First-principles data

compound	symmetry	case	method	calculated bandgap [eV]	experiment
Mn3As	Pm-3n	-	HSE06	0.00	-
NaAg3VTe4	P-43m	-	r²SCAN	0.00	-
HgO	Pm-3m	-	HSE06	0.00	HgO (Pnma): band gap = 2.19 eV (photoconductivity)
Ca2Ti2S3O3	Fmm2	-	HSE06	1.33	-
InSc3N4	Imm2	keeping the GaSc3N4 lattice	PBEsol	1.40	-
BaSrS2O8	P-3m1	-	HSE06	6.81	-
Mo3Fe	Pm-3n	-	LDA	0.00	-
Zr2Sn2S5Se3	P3m1	pressure: 4 GPa	r2SCAN+rVV10	0.68	-
Au5In2Sn	I4/mmm	-	MS-B86bl	0.00	-
O1-NiO2	P-3m1	-1.6% uniaxial strain along [1-100]	PBEsol0	3.50	-
SrCu2O2	I41/amd	[110] axis strained uniaxially by +1.5%	HSE06	3.23	SrCu2O2 (I41/amd): optical gap = 3.34 eV (at an unstated temperature, by spectroscopic ellipsometry, on a polycrystal)
C2BrNO	P-1	on the lattice of C2ClNO	GW (G0W0 from r2SCAN)	5.75	-
m-GaTe	-	-	r2SCAN+D3(BJ)	1.29	band gap = 1.66 eV (298 K)
Al2TeSe2	P1	keeping the Ga2TeSe2 lattice	HSE12	3.21	-
HfSn2ZrS8	C2/m	-	HSE12s	1.24	-
MnAu2In	Pmmm	-	HSE03	0.00	-